* YCoAl5 intermetallic in P4/mmm, no. 123, +2% uniaxial strain along [100]: OFR2 volume 17.1 Å³ per atom
* strontium gallium aluminum telluride (SrGaAlTe4) in P4/nbm, no. 125: WC calculated band gap 0.90 eV
* barium titanium selenide (Ba3Ti2Se6) in I4/mmm, no. 139: DFT (r2SCAN) (remark: doubtful) energy of formation -1.86 eV per atom
* monoclinic Y2O3 in C2/m, +3.38% shear strain between [100] and [010]: DFT (r2SCAN) (remark: without LO-TO splitting) top optical phonon 613 cm⁻¹ [measured: unstrained Y2O3 (Ia-3): highest zone-centre phonon 592 cm⁻¹ (powder, Raman)]
* ordered Na0.5Li0.5SnCl3 in R3, no. 146: DFT (LDA) (remark: doubtful: it includes the strain energy of another functional's geometry) energy of formation -1.48 eV per atom
* ordered Ba0.75Ca0.25 in P-6m2, no. 187: HISS (remark: doubtful) mean Fermi velocity 2.042 10⁵ m/s
* ordered In0.25Al0.75As0.25Sb0.75 in Amm2, no. 38: r2SCAN+D3(BJ) volume 28.7 Å³ per atom
* ordered PbS0.8Te0.2 in P3m1, no. 156: CAM-B3LYP calculated smallest direct gap 3.799 eV
* HfPtSe3Te in P3m1, no. 156: rVV10 elastic constant C33 35.81 GPa, elastic constant C44 13.25 GPa, Poisson's ratio (Hill average) 0.254
* Ag2GeHgS3Te in Cm, no. 8, -1.5% biaxial strain in the (001) plane: DFT (r2SCAN) energy relative to the unstrained cell 1.714 meV/atom, mean in-plane stress, positive in tension -0.748 GPa
* ordered Rb0.5K0.5Br in Fm-3m, no. 225, on the lattice of RbKCl2: DFT (r2SCAN) (remark: without LO-TO splitting) top optical phonon 123 cm⁻¹
* cobalt boride (CoB2) in Pmmn, no. 59: MS-B86bl density of states within about 0.2 eV of the Fermi level 0.642 states/eV per atom
* Sc2InAl2N5 in R-3m: DFT (r2SCAN) calculated band gap 1.29 eV
* Lu2S2Se in Immm, no. 71: DFT-PBEsol volume 24.8 Å³ per atom
* Ga2InSe2Te in P3m1, no. 156, +3.6% biaxial strain in the (0001) plane, other dimensions held: MACE-MPA-0+D3(BJ) (machine-learned potential) (remark: without LO-TO splitting) top optical phonon 253 cm⁻¹
* CsRbSeF6 in P3m1: DFT-PBEsol elastic Debye temperature 189.3 K